Calculated properties

* NaBrO3 (P213, No. 198): r²SCANh ΔH_f -0.6 eV/atom [experiment: formation enthalpy -0.6925 eV/atom (298.15 K, National Bureau of Standards evaluation of thermochemical measurements)]
* mercury chromium selenide HgCr2Se4 (Fd-3m, No. 227): BLYP local spin moment on Cr 2.90 μB [experiment: ordered moment 3 μB (for Cr, 2 K, saturation magnetization per Cr ion)]
* ZrS3 (P21/m): PET-OMat, harmonic, on a structure that the potential relaxed and DFT didn't (remark: without LO-TO splitting) highest Γ-point phonon frequency 519 cm⁻¹ [experiment: highest zone-centre phonon 529 cm⁻¹ (298 K, Ag mode, Raman)]
* rock-salt CaO (Fm-3m): r²SCAN+D3 ε_∞ 3.53 [experiment: electronic permittivity 3.33 (rocksalt)]
* 1T-FeI2: r²SCAN+rVV10 (remark: in its own antiferromagnetic order) total magnetic moment per atom 0.0 μB per atom
* ICl (P21/c): r²SCAN, corrected for spin-orbit coupling ΔH_f -0.2 eV/atom [experiment: formation enthalpy -8.03 kcal/mol (298 K)]
* ReO3-type ScF3, at the r²SCAN equilibrium geometry: r²SCAN with independent particles and r²SCAN's gap, at long wavelengths optical refractive index 1.47, double refraction 0.000 [experiment: refractive index 1.401 (at 589 nm)]
* CdI2-type TiCl2: vdW-DF2 (remark: it relaxed far from the starting structure) ΔH_f -1.7 eV/atom [experiment: formation enthalpy -513.8 kJ/mol (298 K)]